Sc2Ge2O7 (space group I-42d) by DFT-r2SCAN (remark: without LO-TO splitting) -> highest zone-center phonon 841 cm⁻¹
K2HgI2F2 (space group I4/mmm, No. 139) by optB86b-vdW -> magnetic moment 0.00 μB per atom
potassium nitrite (KNO2) (space group Cm, No. 8) by DFT-r2SCAN -> electronic permittivity 2.05, lowest optical vibration at Γ 87 cm⁻¹, highest vibration at Γ, with the longitudinal shift 1361 cm⁻¹, lowest polar vibration 87 cm⁻¹, static birefringence 0.49
lithium hexafluoroferrate (Li3FeF6) (space group R3, No. 146) by r2SCAN+U -> volume 9.8 Å³ per atom
Li6Zr4S11 (space group C2/m, No. 12) by DFT-r2SCAN -> volume 18.7 Å³ per atom
Y2IrH2 (space group I4/mmm, No. 139) by phonons alone in PBEsol, at 300 K -> mean free path of electrons at 300 K 15.1 nm
Ni2Zn2Al (space group I4/mmm) by DFT-r2SCAN -> magnetic moment 0.00 μB per atom
HZO (HfZrO4) (space group I-4m2, No. 119) by DFT-r2SCAN -> formation energy -3.73 eV per atom
TlCuO (space group Cmcm, No. 63) by r2SCAN+rVV10 -> density 8.75 g/cm³, cohesive energy 3.65 eV/atom
LiRaCl3 (space group R-3c, No. 167) by DFT-r2SCAN -> volume 24.4 Å³ per atom
KCaBO3 (space group C2/m, No. 12) by DFT-r2SCAN -> theoretical band gap 4.12 eV
CsLuF4 (space group Cmcm) by DFT-r2SCAN -> density 5.11 g/cm³, energy above competing phases 13 meV/atom, cohesive energy 5.34 eV/atom
Cs4KThP3 (space group C2/m, No. 12) by r2SCAN+rVV10 -> magnetic moment 0.00 μB per atom
CsZrAu4 (space group P6/mmm, No. 191) by DFT-r2SCAN -> magnetic moment 0.00 μB per atom
SrCuSi (space group P63/mmc, No. 194) by DFT-r2SCAN -> width of the clear window above the lowest plasmon 0.00 eV, width of the hyperbolic range of photon energy 0.77 eV, chroma C* 7, lightness L* 85, redness a* -4, yellowness b* 6
MnCl3 (space group R-3c) by r2SCAN+rVV10 -> density 3.17 g/cm³, energy above competing phases 71 meV/atom, cohesive energy 3.19 eV/atom
lithium sulfate (Li2SO4) (space group I-42m, No. 121) by DFT-PBEsol -> volume 11.6 Å³ per atom; vs experiment: Li2SO4 (P21/c): volume = 11.70 Å³/atom (diffraction)
K2Pb2O3 (space group I213, No. 199) by an optimally tuned hybrid with spin-orbit coupling -> theoretical band gap 2.10 eV
Ca2PtTe (space group Fm-3m) by DFT-r2SCAN -> density 6.70 g/cm³, cohesive energy 4.18 eV/atom
cubic aluminum arsenide by DFT-r2SCAN -> magnetic moment 0.00 μB per atom
BeGa2Te4 (space group I-4) by r2SCAN+rVV10 (remark: without LO-TO splitting) -> highest zone-center phonon 454 cm⁻¹
HfRh6Si4 (space group P-6m2, No. 187) by DFT-r2SCAN -> theoretical band gap 0.00 eV
BiInS3 (space group R3m) by DFT-r2SCAN -> hole mass in the heaviest direction 1.68 mₑ, density-of-states mass of the holes 5.66 mₑ, holes' distance to the next band at their edge 0.81 eV, holes' least distance to the next band, among the states near their edge 0.70 eV
BaCu (space group P63/mmc), compare: elements by DFT (LDA) -> volume in LDA 31.69 Å³ per atom, formation energy in LDA -0.033 eV per atom
LiAsTe2 (space group Cc, No. 9) by DFT-r2SCAN -> density 5.02 g/cm³, energy above competing phases 24 meV/atom, cohesive energy 2.67 eV/atom
AgC4N3 (space group Ima2) by r2SCAN+D4 -> volume 15.1 Å³ per atom
α-Bi2O2(SeO3) (space group Aem2) by DFT-HSE06 -> formation energy -1.06 eV per atom; vs experiment: formation enthalpy = -884.5 kJ/mol (298.15 K, determinations scatter widely, none recommended, decomposition vapour pressure)
CaAlB4 (space group Cmmm, No. 65) by r2SCAN, for the best-conducting or the mean polarisation -> photon energy at which transitions between bands give an ε2 of 1 for the best-conducting or the mean polarisation 0.53 eV
NaC8 (space group P6/mmm) by DFT-r2SCAN -> formation energy 0.00 eV per atom
LaTiGe3 (space group P63/mmc, No. 194) by DFT-r2SCAN -> density 6.58 g/cm³, energy above competing phases -57 meV/atom, cohesive energy 4.83 eV/atom, states at Fermi level 0.25 per eV per atom
KNaMg2F6 (space group I4mm, No. 107) by DFT-r2SCAN -> density 3.05 g/cm³, cohesive energy 4.58 eV/atom
lithium fluoride (LiF) (space group P42/mnm, No. 136) by DFT-HSE06 -> theoretical band gap 9.84 eV; vs experiment: LiF (rock salt, Fm-3m): band gap = 13.7 eV (mostly low-temperature values)